Simulation summary

Formula  Space group  Theory  Remark  Result  measured
Ca2CoNiSi6  Amm2  r²SCAN  -  formation energy -0.43 eV per atom  -
Ba3TiO5  I4/mcm  r²SCAN  -  volume per atom 17.6 Å³/atom  -
NaCaPO4  P3m1, No. 156  r2SCAN+rVV10  -  calculated Eg (direct) 5.41 eV  -
Zr2TcAl3  P6_3/mmc, No. 194  the RPA on formation and cohesion (on PBEsol's orbitals)  from hcp Zr  formation energy from exact exchange plus RPA correlation (EXX+RPA) -0.56 eV per atom  -
Pa2Rh6B  P4/mmm, No. 123  r²SCAN  -  magnetic moment per atom 0.00 Bohr magnetons per atom  -
Ra2MgMoO6  P63mc  r²SCAN  -  ρ 7.64 g cm⁻³; E_hull (compound itself excluded from the hull) 21 meV/atom; energy of cohesion 5.50 eV per atom  -
CsBaPdS7  Cm, No. 8  r2SCAN+rVV10  -  volume per atom 26.8 Å³/atom  -
Ba2CuO2I2  P21/m  r2SCAN+rVV10  -  volume per atom 26.5 Å³/atom  -
YbCuGa3  C2/m  r²SCAN  -  ρ 8.33 g cm⁻³; E_hull (compound itself excluded from the hull) 7 meV/atom; energy of cohesion 3.36 eV per atom; electronic DOS g(EF) 0.49 per eV per atom  -
TlTaWO6  Ima2, No. 46  r²SCAN  -  formation energy -2.46 eV per atom  -
TlAgO2  R-3m, No. 166  r2SCAN+rVV10  -  volume per atom 16.0 Å³/atom  -
HgAu2SnSe4  Pc, No. 7  r2SCAN+rVV10  -  magnetic moment per atom 0.00 Bohr magnetons per atom  -
YScO3  Pnma  HSE  -  magnetic moment per atom 0.00 Bohr magnetons per atom  -
RbNiF4  P-62m, No. 189  r2SCAN+U  -  magnetic moment per atom 0.00 Bohr magnetons per atom  -
YCoSi  P4/nmm, No. 129  r²SCAN  -  calculated band-gap energy 0.00 eV  -
Si  Pm, No. 6  GGA-PBE  -  volume per atom 20.1 Å³/atom  Si (Fd-3m): volume = 20.02 Å³/atom (298 K, diffraction)
Cs3BaF5  P2/m, No. 10  r²SCAN  -  calculated Eg (direct) 6.24 eV  -
Ce2Mn2Cu6Zn9  R-3m, No. 166  r²SCAN  -  volume per atom 15.3 Å³/atom  -
Ac2CdTe4  Fd-3m, No. 227  HSE  -  calculated Eg (direct) 0.83 eV  -
FeCo3Rh4  Im-3m, No. 229  GGA-PBE  -  maximum local moment m_max 3.18 μ_B; Js 1.50 T; modulus of the electron spin polarization P(EF) 84 %; energy of the lowest non-ferromagnetic order relative to the ferromagnetic state 35 meV per magnetic atom  -
RbCuCl4  C2/c  r2SCAN+rVV10  -  reaction energy for Cl2 evolution 0.35 eV per molecule; first-step weight loss due to Cl2 release 12.2 %  -
Sc4Os2TlGa  I4/mmm, No. 139  r²SCAN  -  magnetic moment per atom 0.00 Bohr magnetons per atom  -
Na2ZnF4  Fd-3m, No. 227  r²SCAN  -  ρ 3.43 g cm⁻³; E_hull (compound itself excluded from the hull) 43 meV/atom; energy of cohesion 3.80 eV per atom  -
Ca3Fe2O5  Imm2, No. 44  r2SCAN+U  -  ρ 4.04 g cm⁻³  -
HfRe2B  Pnma, No. 62  r²SCAN  -  ρ 17.03 g cm⁻³; E_hull (compound itself excluded from the hull) 133 meV/atom; energy of cohesion 7.37 eV per atom; electronic DOS g(EF) 0.70 per eV per atom  -
MgZr2N  R-3m  r²SCAN  -  volume per atom 18.1 Å³/atom  -
CaDyV2O6  P-1, No. 2  r2SCAN+U  4f levels left out  calculated Eg (direct) 0.76 eV  -
Fe2GeSe5  C2, No. 5  r²SCAN  -  energy of the lowest non-ferromagnetic order relative to the ferromagnetic state -417 meV per magnetic atom  -
wurtzite-derived Mg2SbN3  Cmc21  HSE  -  calculated band-gap energy 2.77 eV  -
RbRuF6  R-3, No. 148  r²SCAN  -  magnetic moment per atom 0.00 Bohr magnetons per atom  -
Cs2Pt3S4  Fmmm  r²SCAN  -  magnetic moment per atom 0.00 Bohr magnetons per atom  -
LuAlO3  R3c, No. 161  r²SCAN  -  magnetic moment per atom 0.00 Bohr magnetons per atom  -